Computed values

rSCAN run on InTiCN in P4/mmm finished: theoretical band gap = 0.0 eV
DFT-PBEsol run on ordered Ge₀.₅Si₀.₅O₂ in No. 4, uniaxial [100] strain of -1.5% finished: longest distance from O to its first shell of neighbours = 1.754 Å, mean transverse strain = 0.034 %
DFT (r2SCAN) run on C15 ZrV₂, ε_biax = -2.4% in the (001) plane finished: volume = 16 Å³ per atom [lab value: unstrained ZrV2 (Fd-3m): volume 17.23 Å³/atom (diffraction)]
rVV10 run on ordered Sn₀.₇₅Ge₀.₂₅O in No. 8 finished: volume = 18 Å³ per atom
DFT (LDA) run on LaZn in No. 221 (remark: without LO-TO splitting) finished: highest zone-center phonon frequency = 126 cm⁻¹
LDA (VWN) run on ReRu in No. 156, ε_biax = +3% in the (0001) plane finished: density of states within about 0.2 eV of the Fermi level = 0.768 states/eV per atom
DFT (LDA) run on Cd6SeSTe4 in P3 finished: volume = 30 Å³ per atom
PET-MAD-S 1.6 (machine-learned potential) run on BiSbSe₃ in No. 8 (remark: doubtful: it includes the strain energy of another functional's geometry) finished: formation energy = -0.3 eV per atom
DFT-PBEsol run on InGaAlSb₃ in No. 44, (100)-plane biaxial strain: +2%, cell clamped out of plane (remark: without LO-TO splitting) finished: highest zone-center phonon frequency = 302 cm⁻¹
PET-OMat-S (machine-learned potential) run on Tl₂InBiF₆ in No. 225 finished: volume = 23 Å³ per atom
SevenNet-l3i5 (machine-learned potential) run on ScHf₃Al₁₂ in No. 99 (remark: without LO-TO splitting) finished: highest zone-center phonon frequency = 302 cm⁻¹
mBJ run on LiAlTe2 in R-3m finished: hole mass (harmonic mean over directions) = 0.386 m_e
DFT-PBEsol run on ScGaO₃ in No. 12, at the lattice parameters of LuGaO₃ (remark: doubtful) finished: theoretical band gap = 2.9 eV
DFT (LDA) run on Ti₅Nb₂N₇ in No. 12, ordered, space group C2/m, 48% unlike pairs finished: density of states within about 0.4 eV of the Fermi level = 0.409 states/eV per atom
DFT-PBEsol run on LaFeO3 in Pm-3m finished: lattice constant a = 3.804 Å, density = 7.321 g/cm³, mean distance to the nearest neighbour = 2.060 Å [lab value: LaFeO3 (orthorhombic, Pnma): density 6.63 g/cm³]
DFT (LDA) run on HfSnSSe₃ in No. 156, pressurized to 4.5 GPa finished: volume = 21 Å³ per atom
MACE-MPA-0 (machine-learned potential) run on CoPtNi₆ in No. 123 finished: lowest optical phonon at the zone centre (negative if imaginary) = 113.6 cm⁻¹
DFT-PBE run on omega-titanium finished: density of states within about 0.2 eV of the Fermi level = 0.920 states/eV per atom, mean Fermi velocity = 2.152 10⁵ m/s
DFT (r2SCAN) run on Be₃MgO₄ in No. 121, ε_biax = -1.5% in the (100) plane finished: theoretical smallest direct gap = 6.785 eV
DFT-PBEsol run on Ag6GaBi in Pmm2, -2.25% biaxial strain in the (001) plane finished: volume = 18 Å³ per atom
PET-OMat-S (machine-learned potential) run on Co₂NI in No. 156 finished: formation energy = 0.4 eV per atom
SCAN run on LiC in No. 71 (remark: doubtful; without LO-TO splitting) finished: highest zone-center phonon frequency = 1943 cm⁻¹ [lab value: highest zone-centre phonon 1872 cm⁻¹ (powder, Raman at room temperature)]
r2SCAN+D3(BJ)-ATM run on Ta2SeS in P-6m2 finished: theoretical band gap = 0.0 eV
DFT-PBEsol run on W₄Mo₃ in No. 42, ε_biax = -1.5% in the (001) plane finished: longest distance from Mo to its first shell of neighbours = 2.735 Å, strain normal to the (001) plane = 1.340 %
DFT-PBEsol run on B3Sb2As in Imm2, +1.5% biaxial strain in the (001) plane, other dimensions held finished: mean distance to the nearest neighbour = 2.157 Å, shortest distance from B to its first shell of neighbours = 2.087 Å, longest distance from B to its first shell of neighbours = 2.291 Å
DFT (LDA) run on NbTaN2 in Pmm2 (remark: doubtful: it includes the strain energy of another functional's geometry) finished: energy relative to the P-6m2 order with 25% unlike pairs = -0.708 meV/atom
DFT (LDA) run on ordered InTe₀.₅Se₀.₅, 2D form (remark: doubtful) finished: electron affinity = 4.3 eV
DFT-PBEsol run on La₂RuScO₆ in No. 123, pressurized to 3 GPa finished: density of states within about 0.2 eV of the Fermi level = 0.339 states/eV per atom, spin polarisation near the Fermi level = -19.14 %
DFT-PBEsol run on BaNb2Bi2O11 in R-3m finished: mean electron effective mass = 0.34 electron masses
r2SCAN+D3(BJ) run on GaB₃N₃P in No. 156 (remark: doubtful) finished: mean electron effective mass = 0.43 electron masses
DFT-PBE run on FeCo3S8 in R-3 finished: volume = 14 Å³ per atom
DFT-PBE run on Li₂TaNbO₆ in No. 146 finished: hole mass (harmonic mean over directions) = 2.502 m_e